DFT results

* tantalum manganese silicide (Ta₂Mn₃Si) in P6₃/mmc, #194: DFT-PBEsol calculated bandgap 0.00 eV
* magnesium cadmium zinc sulfide (MgCdZnS₃) in P6₃mc, #186, (101̄0) facet, t_film = 3.4 Å: DFT-HSE06 calculated bandgap 2.37 eV
* tungsten molybdenum tin sulfide (WMo₂SnS₈) in Pm, #6: mBEEF calculated bandgap 0.00 eV
* Cu₆Al intermetallic in R3̄m, #166: DFT-r2SCAN calculated bandgap 0.00 eV
* Pd₂Te₂SeS in P3m1, #156: rVV10 calculated bandgap 0.00 eV
* Cd₃S₂Te (112̄0) in P3m1, #156, t_film = 8.5 Å: DFT-PBEsol calculated bandgap 1.41 eV
* titanium gallium nitride (Ti₃GaN) in P4/mbm, #127, (100) facet, t_film = 14.1 Å: DFT-PBEsol calculated bandgap 0.00 eV
* Cd₅SSe₄ in I4/m, #87: DFT-HSE06 calculated bandgap 0.48 eV
* BaBePH in P3m1: DFT-r2SCAN calculated bandgap 1.74 eV
* V₇Sn intermetallic in I4/mmm, #139, (100) facet, t_film = 10.6 Å: DFT-HSE06 calculated bandgap 0.00 eV
* beta-TiCu₄ (001), t_film = 19.2 Å: r2SCAN+rVV10 calculated bandgap 0.00 eV
* scandium indium sulfide (ScInS₃) in P2₁/m, #11: HSE06+D3 calculated bandgap 2.82 eV
* post-perovskite NaCoF₃ (110), t_film = 5.7 Å: DFT-HSE06 (remark: doubtful: two programs disagree under PBEsol) calculated bandgap 4.39 eV
* cubic antiperovskite Ca₃SiO: DFT-PBEsol calculated bandgap 0.00 eV [experiment: Ca3SiO (Pnma): band gap 0.87 eV (powder, diffuse reflectance)]
* MgNb2Ir2 in P4/mbm, (100) surface, 15.3 Å film: DFT-HSE06 calculated bandgap 0.00 eV
* yttrium lutetium copper oxide (YLuCu₄O₈) in I4̄, #82: DFT-HSE06 calculated bandgap 0.00 eV
* Ca₈Rh intermetallic in Fm3̄m, #225, (111) facet, t_film = 19.1 Å: HISS calculated bandgap 0.00 eV
* FeTaTe3 in P21/m: HSE06+D3(BJ) calculated bandgap 0.00 eV
* MgCdSTe in Pmc2₁, #26: HSE12s calculated bandgap 2.23 eV
* Nb2IrAl3, (10-10) film, about 9 Å thick (on the ordered crystal's own axes), with Ga for the outermost Al: DFT-HSE06 calculated bandgap 0.00 eV
* aluminum gallium carbide (AlGa₇C₆) in Pm, #6: r2SCAN0 calculated bandgap 2.15 eV
* Sc3Hf2NbN6 in C2/m, (010) surface, 9.4 Å film: DFT-PBEsol calculated bandgap 0.00 eV
* zirconium tantalum aluminum carbide (ZrTaAlC) in P6₃mc, #186, (101̄0) facet, t_film = 8.2 Å: DFT-HSE06 calculated bandgap 0.00 eV
* strontium aluminum sulfide (SrAl₂S₄) in Cccm, #66: OFR2 calculated bandgap 3.98 eV
* Ba₃Mg₄La intermetallic in P4/mmm, #123, (110) facet, t_film = 5.9 Å: DFT-HSE06 calculated bandgap 0.00 eV
* Ag3Te2 in P-421m, (001) surface, 10.2 Å film: MS-B86bl calculated bandgap 0.00 eV
* K2PbSeTe in P21/m, (010) surface, 11.3 Å film: DFT-HSE06 calculated bandgap 1.94 eV
* bismuth vanadium oxide (BiVO₄) in C2, #5: TASK calculated bandgap 3.62 eV
* niobium tin selenide (NbSn₂Se₆) in C2/m, #12: DFT (LDA) calculated bandgap 0.00 eV
* ruthenium nickel aluminum germanide (Ru₄NiAl₂Ge₃) in Cm, #8: HSE12 calculated bandgap 0.00 eV
* Cd₂HgSSe₂ in P3m1, #156: DFT-r2SCAN calculated bandgap 0.39 eV
* RuCoNi intermetallic in C2/m, #12, (100) facet, t_film = 20.9 Å: DFT-HSE06 calculated bandgap 0.00 eV